Calculations on CaMg2S3 (Immm) with MACE-MPA-0 (machine-learned potential) (remark: without LO-TO splitting) yield a highest optical phonon frequency at Γ of 299 cm-1.
Calculations on rhombohedral Mg3S5Se2Zn4 (R3m, #160) with DFT-r2SCAN yield an orientationally averaged effective hole mass (harmonic average) of 0.719 m₀.
Calculations on orthorhombic Ba2MnO3 (Immm, #71) with HSEsol yield a lowest zone-center optical phonon frequency (negative if imaginary) of 97.19 cm-1.
Calculations on Ca3SnSe4 (P4/mmm) (-0.8% biaxial strain in the (001) plane) with DFT-PBEsol yield a calculated band gap of 0.20 eV.
Calculations on monoclinic H4La4S2SeTe (C2/m, #12) (+1.6% (001) biaxial strain) with mBEEF yield an average volume per atom of 20.2 Å³ per atom.
In the lab, unstrained Al4C3 (R-3m) shows a band gap of 2.0 eV (approximate value). With DD-r²SCANH, we obtain for rhombohedral Al4C3 (+1% (10-10) biaxial strain) a calculated band gap of 2.28 eV.
Calculations on rhombohedral CaF6Pb (R-3, #148) with DFT-PBEsol (remark: doubtful: it relaxed to a cell whose proportions differ from the given one's by over 8%) yield an orientationally averaged effective hole mass (harmonic average) of 7.758 m₀, a Voigt–Reuss–Hill shear modulus of 10.96 GPa, a Hill-averaged Young's modulus of 21.70 GPa, an elastic tensor component C11 of 20.05 GPa and an elastic tensor component C12 of -9.15 GPa.
Calculations on rhombohedral Cl6GeK2Zn (R3, #146) with AM05 yield an average volume per atom of 34.5 Å³ per atom.
With HISS, we obtain for monoclinic AgGaIn2 (Cm, #8) (remark: doubtful) a density of states within about 0.2 eV of the Fermi energy of 0.274 states/eV per atom and an average Fermi velocity of 11.76 10⁵ m/s.
As measured, Nb3Ir (Pm-3n) has a volume of 16.92 Å³/atom (diffraction). With vdW-DF3-opt1, we obtain for Nb3Ir (Pm-3n) an average volume per atom of 16.8 Å³ per atom.
Experimentally, Cd0.75Hg0.25Te (alloy, F-43m) has an optical gap of 1.03 eV (film, electrodeposited, annealed at 300 C, optical absorption). With vdW-DF3-opt2, we obtain for rhombohedral ordered Cd0.75Hg0.25Te (R3m, #160) (remark: doubtful: the gap is so narrow that the bands may be crossed or inverted) a calculated band gap of 0.02 eV.
Calculations on rhombohedral AlF6Rh (R-3, #148) (-3% uniaxial deformation along [1-100]) with MACE-MPA-0+D3(BJ) (machine-learned potential) yield an average volume per atom of 11.2 Å³ per atom.
With DFT-PBEsol, we obtain for monoclinic IPtSr2 (P2_1/m, #11) a Debye temperature ΘD from the average sound velocity of 170.7 K.
Calculations on cubic AuMnPt6 (Fm-3m, #225) with HISS (remark: not the ground state; doubtful; without LO-TO splitting) yield a highest optical phonon frequency at Γ of 201 cm-1.
Calculations on trigonal As2F2O6Zr (P-3m1, #164) (in the unit cell of ZrP2O6F2) with rVV10 yield a lowest zone-center optical phonon frequency (negative if imaginary) of -103.4 cm-1.
Calculations on cubic Bi3Rh4SbZr4 (P-43m, #215) with DFT-PBEsol yield a speed of sound (longitudinal, polycrystalline) of 4.701 km/s, a polycrystalline shear wave velocity of 2.449 km/s and a Debye temperature ΘD from the average sound velocity of 294.9 K.
With DFT-PBEsol, we obtain for tetragonal ordered Ba0.5Sr0.5GaSn (P4mm, #99) (remark: without LO-TO splitting) a highest optical phonon frequency at Γ of 143 cm-1.
With DFT-PBEsol, we obtain for Ta2MoRh (P4/mmm) a bulk modulus B0 of 251 GPa.
With DFT-HSE06, we obtain for CoNiCu4 (P4/mmm) a magnetization M of 0.48 Bohr magnetons per atom.
Calculations on Ge5SSe3Te (R3m) (+1% biaxial strain in the (0001) plane) with DFT-r2SCAN yield a lattice constant a of 3.986 Å, a cell parameter along the c axis of 52.59 Å, a mass per unit volume of 5.232 g/cm³, a mean nearest-neighbour distance of 2.657 Å, a minimum first-shell distance around Te of 2.771 Å and a d_max from Te to its first coordination shell of 3.258 Å.
Calculations on triclinic ordered Ta5Mo0.5W0.5 (P-1, #2) with PET-OMat-S (machine-learned potential) yield an average volume per atom of 17.8 Å³ per atom.
With PBEsol on HSE06 bands + SOC, we obtain for hexagonal MoTe2 (+2.25% uniaxial deformation along [1-100]) an isotropic average of the electron mobility at room temperature of 171.8 cm²/(V s), an electron mobility parallel to the applied stress at room temperature of 130.2 cm²/(V s), an average electron mobility perpendicular to the stress at room temperature of 192.7 cm²/(V s), a 300 K hole mobility μp, avg. over crystal directions of 84.72 cm²/(V s), a μh along the stress axis at room temperature of 121.0 cm²/(V s) and a mean transverse hole mobility μh (⊥ loading axis, T = 300 K) of 66.60 cm²/(V s).
Calculations on Mg5SSe4 (Immm) with DFT (LDA) yield an orientationally averaged effective hole mass (harmonic average) of 0.576 m₀.
Calculations on monoclinic LuO4W (P2/c, #13) (+2.4% (010) biaxial strain) with MACE-MPA-0 (machine-learned potential) yield a strain-induced change in total energy of 11.08 meV atom⁻¹ and a half-trace of the in-plane stress tensor (compression negative) of 6.050 GPa.